DFT results

PET-OMat-S+D3(BJ) (machine-learned potential) run on K2AgInF6 (space group No. 225) finished: longitudinal sound velocity v_l (polycrystalline) = 3.876 km s⁻¹, polycrystalline transverse sound velocity = 1.521 km s⁻¹, elastic Debye temperature θ_D = 196.5 K
LDA run on Ni2CuSn (space group No. 225) finished: E_form = -0.2 eV/atom
RPBE run on MnAg (space group No. 221), on the lattice of CdAg finished: magnetic moment = 2.2 μB per atom
HSE06@PBE run on LaBiAl2O6 (space group No. 164) finished: calculated smallest direct gap = 3.790 eV
r2SCAN run on W4Ti3 (space group No. 107) finished: calculated E_g = 0.0 eV
PBEsol run on VNbCSi (space group No. 160), on the lattice of TaNbCSi finished: electronic density of states near the Fermi level (within about 0.2 eV) = 0.887 states/eV per atom, average v_F = 3.473 10⁵ m/s
r2SCAN run on InGa2P3 (space group I-4m2) finished: elastic Debye temperature θ_D = 386.0 K
PBE+U run on Sr3Ga2CrO8 (space group No. 4) finished: maximum local spin moment = 2.080 Bohr magnetons
PBE run on ZnNiB (space group No. 31) finished: E_form = 0.0 eV/atom
PBEsol run on BiF3 (space group Fm-3m), started as P-43m finished: E_form = -2.2 eV/atom [experimental value: formation enthalpy = -904 kJ/mol (cubic)]
LDA run on Cu2CdSnO4 (space group No. 164), at 2 GPa finished: V/N = 12 A^3/atom
WC run on WCrSi4 (space group No. 65), +1.6% biaxial strain in the (001) plane, other dimensions held finished: electronic density of states near the Fermi level (within about 0.2 eV) = 0.116 states/eV per atom
PBE run on In3SbP2 (space group No. 119) (remark: without LO-TO splitting) finished: highest-frequency Γ mode without LO–TO splitting = 286 cm-1 [experimental value: In3SbP2 (alloy, F-43m): highest zone-centre phonon = 295 cm⁻¹ (film, room-temperature Raman scattering)]
PET-OMat-S (machine-learned potential) run on ScYAl2O6 (space group No. 164), -3% biaxial strain in the (0001) plane finished: energy relative to the unstrained structure = 17.67 meV per atom, average in-plane stress (σ_xx + σ_yy)/2 (tensile > 0) = -8.788 GPa
PBE+D3(BJ) run on InGaAsBi (space group No. 25) finished: calculated E_g = 0.0 eV
LDA run on KRbSn2O3 (space group No. 166) finished: a = 5.948 Å, c = 14.27 Å, density ρ = 4.673 g cm⁻³, average distance from each atom to its closest neighbor = 2.293 Å, distance from potassium to the closest atom in its first coordination shell = 2.974 Å, longest K–neighbour distance in the first coordination sphere = 2.974 Å
PBEsol run on LiO4Br, sheet finished: IP = 8.3 eV
PET-MAD-S 1.6 (machine-learned potential) run on WRu3O8 (space group Pmmm) finished: compression modulus = 244 GPa
PBE run on Cd2HgS2Se (space group No. 156) finished: density ρ = 5.698 g cm⁻³, average distance from each atom to its closest neighbor = 2.596 Å, a = 4.275 Å, c = 10.47 Å, mean distance d_avg of the 4 nearest atoms from the Hg site = 2.607 Å
MACE-MPA-0 (machine-learned potential) run on La4Zr3O12 (space group No. 148) finished: lowest zone-center optical phonon frequency (negative if imaginary) = 58.29 cm-1
PET-OMAD-S (machine-learned potential) run on W2Rh2C (space group No. 166) finished: E_form = -0.1 eV/atom
AM05 run on ZnRuP2 (space group No. 160), +0.8% biaxial strain in the (0001) plane finished: calculated E_g = 0.0 eV
PBEsol run on K2AuF4 (space group C2/m), started as P2/c (remark: doubtful) finished: electronic density of states near the Fermi level (within about 0.4 eV) = 0.347 states/eV per atom
PBE run on TiSnSSe3, sheet, -2% uniaxial strain along a shortest lattice vector (remark: doubtful) finished: energy relative to the unstrained structure = 2.182 meV per atom